Computed values

compound; symmetry; system; method; remark; result; expt.
Cu3MnInSnO6; C2; -; r²SCAN+U; -; bulk modulus 134 GPa; -
Ti2GeO5; P21/c; -; r²SCAN+U; -; volume 13 Å³ per atom; -
BeP2S6; I-42d; -; r2SCAN; -; "shear modulus 23 GPa; Young's modulus 54 GPa"; -
BaCu4O5; I4/mmm; -; r2SCAN; -; "density 5.46 g/cm³; energy above competing phases 235 meV/atom; cohesive energy 4.16 eV/atom; states at Fermi level 0.29 per eV per atom"; -
gallium(III) oxide; Immm; -; r2SCAN; -; volume 10 Å³ per atom; Ga2O3 (C2/m): volume = 10.44 Å³/atom (273 K, diffraction)
Cd3Pt(OH)6F2; C2/m; -; DD-RSH-CAM with spin-orbit coupling; -; calculated band gap 5.5 eV; -
Co7Ge3; C2/m; -; r²SCAN+DMFT at 600 K with a fixed double counting, paramagnetic; -; "paramagnet's gap by DMFT 0.0 eV; largest instantaneous local moment along one axis by DMFT 1.61 μB; paramagnet's largest lasting local moment along one axis by DMFT 1.00 μB"; -
Hf5MnSn3; P63/mcm; -; r2SCAN; the magnetic order is undecided; "largest atomic moment 1.47 μB; magnetisation 0.00 T; size of the spin polarisation at Fermi level 0.00 %; lead of parallel spins over the best other order -3 meV per magnetic atom"; -
V3CoNi2Si3; P21/c; (10-1) surface; r2SCAN; -; work function 4.4 eV; -
Hf3TaFe8; P3m1; -; r2SCAN; -; formation energy -0.2 eV per atom; -
TcNi2B2(112) surface; Pmmn; spin-paired calculation; r2SCAN; -; work function 5.3 eV; -
Mg3Pd5Ti3O19; P-1; -; r²SCAN+U; -; bulk modulus 190 GPa; -
tetrapalladium sulfide; P-421c; -; r²SCAN+DMFT at 600 K with a fixed double counting, paramagnetic; -; "paramagnet's gap by DMFT 0.0 eV; mass enhancement by DMFT 1.07; electronic heat capacity coefficient γ by DMFT, per formula unit 5.5 mJ/(mol K²); largest instantaneous local moment along one axis by DMFT 0.68 μB; paramagnet's largest lasting local moment along one axis by DMFT 0.02 μB"; -
Na2CdOF2; P4/nmm; -; G0W0@HSE06; -; "least direct gap by G0W0 from HSE06 4.63 eV; excess of the least direct gap over the band gap by G0W0 from HSE06 1.77 eV"; -
scandium(III) selenide; Immm; -; r²SCAN+rVV10; -; "density 4.51 g/cm³; cohesive energy 5.25 eV/atom"; "Sc2Se3 (Fddd): cohesive energy = 4.91 eV per atom (heats of formation); Sc2Se3 (Sc2S3 type, orthorhombic, Fddd): density = 4.55 g/cm³ (298 K)"
SrFe4O7; P-31m; -; r²SCAN+U; -; volume 13 Å³ per atom; -